Calculated properties

KBiSn2O6 in P4/mmm by mBJ (remark: doubtful) -> hole mass (harmonic mean over directions) 2.071 m_e
GeSb2S2Te2, nanosheet, biaxial strain ε∥ = +1.6% by rVV10 -> mean distance to the nearest neighbour 2.850 Å, height between the outermost atoms 10.78 Å, shortest distance from Sb to its first shell of neighbours 2.741 Å, longest distance from Sb to its first shell of neighbours 3.216 Å
In6WO12 in R-3 by DFT (r2SCAN) -> calculated band gap 2.67 eV
CuPb3O4 in Fmm2, lattice fixed to that of CuSn3O4 by rev-vdW-DF2 -> calculated band gap 0.40 eV
TiS2, nanosheet, lattice fixed to that of TiSe2 by PET-OMat-S (machine-learned potential) (remark: without LO-TO splitting) -> highest zone-center phonon 341 cm-1
CdGeO3 in R-3c, -1% isotropic strain within the (0001) plane by WC -> calculated band gap 1.19 eV
TiRuCN in R3m by DFT (PBEsol) -> density of states within about 0.2 eV of the Fermi level 0.680 states/eV per atom, mean Fermi velocity 2.373 10⁵ m/s
GeMo3C3Sn in P3m1 by PET-OMat-S (machine-learned potential) -> bulk modulus 116 GPa
Fe2CoNi5 in Pmmm, -2.4% isotropic strain within the (100) plane by DFT (PBE) -> density of states within about 0.2 eV of the Fermi level 0.666 states/eV per atom, spin polarisation near the Fermi level -55.47 %, largest spin moment on one atom 2.755 μB
ordered CdSe0.5Te0.5 in R3m, +2% biaxial (0001) strain at constant perpendicular cell length by r2SCAN+rVV10 -> lowest optical phonon at the zone centre (negative if imaginary) 31.58 cm⁻¹
Hf3SnO8 in Pmm2, +2% uniaxial strain along [100] by PET-OMAD-S (machine-learned potential) -> volume 11.1 Å³/atom
CuInW2O8 in P2, -1% [001] uniaxial strain by DFT (PBE) (remark: doubtful) -> electron effective mass 1.80 m_e
WSTe, nanosheet by hybrid DFT (HSE06) (remark: doubtful) -> ionization potential 4.65 eV
Co3Ag in Pmmm, +3% biaxial (001) strain at constant perpendicular cell length by DFT (PBE) -> magnetic moment 1.28 μB/atom
CdMnTe2 in R3m by DFT (PBE) (remark: not the ground state) -> volume 33.8 Å³/atom
TaWSe2Te2 in P3m1 by PBE+D3(BJ) -> formation energy -0.39 eV/atom
ZrTiO4 in Cmmm, +4.5% shear strain between [100] and [010] by B3LYP -> calculated band gap 3.91 eV [experiment: unstrained ZrTiO4 (alloy, Pbcn): band gap 3.65 eV (diffuse reflectance at room temperature)]
Fe2Co7Ni in P3m1 by MEAM (force field) -> volume 11.2 Å³/atom
antiperovskite Fe3RhN in Pm-3m, -1% isotropic strain within the (001) plane by DFT (PBE) -> volume 11.3 Å³/atom
Al2ScInN4 in P2/m, +0.8% [001] uniaxial strain by SCAN -> energy relative to the unstrained cell 0.743 meV/atom, uniaxial stress, positive in tension 3.312 GPa
ZrHf3S8, sheet by DFT (PBE) (remark: doubtful) -> electron effective mass 0.47 m_e
MgCdW2O8 in P2, +3.6% axial strain along [001] at fixed cross-section by DFT (r2SCAN) (remark: doubtful) -> electron effective mass 2.73 m_e
Heusler AuAgZn2 by DFT (PBE) -> density of states within about 0.2 eV of the Fermi level 0.244 states/eV per atom, mean Fermi velocity 14.13 10⁵ m/s
Na2Ti2Sb2O in I4/mmm, +2.4% isotropic strain within the (001) plane by DFT (PBE) -> density of states within about 0.2 eV of the Fermi level 0.515 states/eV per atom, spin polarisation near the Fermi level -12.56 %, largest spin moment on one atom 0.248 μB, energy relative to the unstrained cell 9.816 meV/atom, mean in-plane stress, positive in tension 3.044 GPa
FeZnTe2 in P-4m2, +3.6% biaxial strain in the (001) plane by rev-vdW-DF2 -> lattice constant a 4.186 Å, lattice constant c 5.891 Å, density 6.055 g/cm³, mean distance to the nearest neighbour 2.672 Å, shortest distance from Te to its first shell of neighbours 2.672 Å, longest distance from Te to its first shell of neighbours 2.672 Å
HfMoZrWO8 in P2 by DFT (r2SCAN) -> magnetic moment 0.17 μB/atom
RhIrO4 in Cmmm by DFT (PBEsol) -> bulk modulus 280 GPa
Nb3Co3GeSi2 in P-6 by DFT (PBEsol) -> magnetic moment 0.12 μB/atom
Ag3In4 in I4/mmm, +1.5% isotropic strain within the (001) plane by PET-OMat-S (machine-learned potential) -> energy relative to the unstrained cell 1.325 meV/atom, mean in-plane stress, positive in tension 0.559 GPa
hcp Tm in P63/mmc by DFT (PBEsol) -> calculated band gap 0.00 eV [experiment: band gap 0 eV (a metal, no gap)]
gamma-TiAl, -1.2% isotropic strain within the (100) plane by DFT-LDA -> lowest optical phonon at the zone centre (negative if imaginary) 279.7 cm⁻¹
ordered ZnS0.5Te0.5 in P-4m2, -3% biaxial (001) strain at constant perpendicular cell length by HSE06@PBE -> calculated band gap 1.79 eV [experiment: unstrained ZnS0.5Te0.5 (alloy): band gap 2.36 eV]